At the DFT-PBEsol level, CaV2O6 (C2/m) shows an average volume per atom of 14.5 Å^3/atom. At the MACE-MPA-0 (machine-learned potential) level, LaCo<sub>4</sub>Si (Cmmm, orthorhombic) shows an average volume per atom of 14.4 Å^3/atom. According to SevenNet-0 (machine-learned potential), CsMnVF6 (P-31m) has an average volume per atom of 20.3 Å^3/atom. According to DFT-r2SCAN, LaCoGe (P4/nmm, tetragonal) (AFM, alternating (110) planes) has an average volume per atom of 20.9 Å^3/atom. As measured, LaCoGe (P4/nmm) has a volume of 20.60 Å³/atom (diffraction). At the rVV10 level, Sr2InBi5 (I4/mmm) (started as I4/mmm) shows an average volume per atom of 32.9 Å^3/atom. According to DFT-r2SCAN, Pd3NiSn2Sb6 (R-3) (+0.5% biaxial strain in the (10-10) plane) has an average volume per atom of 22.7 Å^3/atom. According to HISS, L12 Ni<sub>3</sub>Ge (Pm-3m, cubic) has an average volume per atom of 10.8 Å^3/atom. At the DFT-HSE06 level, orthorhombic ordered MgSe0.25S0.25Te0.5 (Aem2, no. 39) shows an average volume per atom of 28.6 Å^3/atom. At the DFT-r2SCAN level, ScRuZn<sub>5</sub> (P4/mmm, tetragonal) (-1.2% equibiaxial strain in (001)) shows an average volume per atom of 16.5 Å^3/atom. According to SevenNet-l3i5 (machine-learned potential), Nb4Cr2IrRh (P4/mmm) has an average volume per atom of 15.8 Å^3/atom. According to DFT-r2SCAN, Cd<sub>4</sub>HgO<sub>5</sub> (C2/m, monoclinic) has an average volume per atom of 13.4 Å^3/atom. According to DFT-HSE06, LaScWO<sub>6</sub> (P312, trigonal) has an average volume per atom of 13.9 Å^3/atom. According to AM05, hexagonal SrNiO<sub>3</sub> (P6<sub>3</sub>/mmc, hexagonal) (+1.6% equibiaxial strain in (11-20)) has an average volume per atom of 12.0 Å^3/atom. According to MACE-MPA-0 (machine-learned potential), ZrWCoSi<sub>2</sub> (I-4m2, tetragonal) has an average volume per atom of 15.4 Å^3/atom. At the N12 level, Al<sub>7</sub>PSb<sub>6</sub> (I-4m2, tetragonal) (+1% axial strain in the [100] direction) shows an average volume per atom of 27.3 Å^3/atom. At the DFT-PBEsol level, Pt<sub>2</sub>NiCu<sub>3</sub> (C2/m, monoclinic) shows an average volume per atom of 12.5 Å^3/atom. At the DFT-r2SCAN level, Cd<sub>2</sub>Hg<sub>4</sub>Se<sub>3</sub>Te<sub>3</sub> (P3m1, trigonal) shows an average volume per atom of 32.4 Å^3/atom. At the DFT-r2SCAN level, Cd3Y4Fe2 (P2/m) shows an average volume per atom of 23.4 Å^3/atom. According to DFT-HSE06, CeNF (R-3m) has an average volume per atom of 14.2 Å^3/atom. According to PET-OMat-S+D3(BJ) (machine-learned potential), SnCl<sub>2</sub>F (I4/mmm, tetragonal) has an average volume per atom of 29.9 Å^3/atom. According to WC, Fe<sub>4</sub>Rh (I4/m, tetragonal) has an average volume per atom of 12.0 Å^3/atom. According to DFT-r2SCAN, Sc<sub>2</sub>Au<sub>2</sub>Cd<sub>3</sub> (C2/m, monoclinic) has an average volume per atom of 20.6 Å^3/atom. At the SevenNet-0 (machine-learned potential) level, Ti<sub>3</sub>Ni<sub>3</sub>PtBi<sub>4</sub> (Cm, monoclinic) shows an average volume per atom of 20.8 Å^3/atom. At the HISS+SOC level, Ni3PdInBi (P-6m2) shows an average volume per atom of 15.1 Å^3/atom. At the MACE-MPA-0+D3(BJ) (machine-learned potential) level, Mg<sub>2</sub>SnSiN<sub>4</sub> (I-42m, tetragonal) (external pressure of 4.5 GPa) shows an average volume per atom of 11.8 Å^3/atom. According to DFT (LDA), W<sub>4</sub>PtGaS<sub>8</sub> (F-43m, cubic) has an average volume per atom of 17.6 Å^3/atom. At the DFT-HSE06 level, Ga<sub>2</sub>TeSe<sub>4</sub> (I4/m, tetragonal) (-1% axial strain in the [001] direction) shows an average volume per atom of 27.0 Å^3/atom. According to DFT-r2SCAN, SiGe7 (P-4m2) (+3% uniaxial strain along [001]) has an average volume per atom of 22.7 Å^3/atom. At the vdW-DF-cx level, Mo<sub>2</sub>CoNi<sub>2</sub>Si<sub>4</sub> (P3m1, trigonal) shows an average volume per atom of 13.9 Å^3/atom. According to BEEF-vdW, Y<sub>2</sub>Sc<sub>2</sub>BiS<sub>3</sub> (Cmmm, orthorhombic) has an average volume per atom of 22.2 Å^3/atom. According to DFT-PBEsol, IrMn<sub>8</sub> (I4/mmm, tetragonal) (remark: not the ground state; doubtful) has an average volume per atom of 10.8 Å^3/atom. At the PET-MAD-S 1.6 (machine-learned potential) level, NbWCN (Pm, monoclinic) (-1% equibiaxial strain in (001)) shows an average volume per atom of 12.8 Å^3/atom.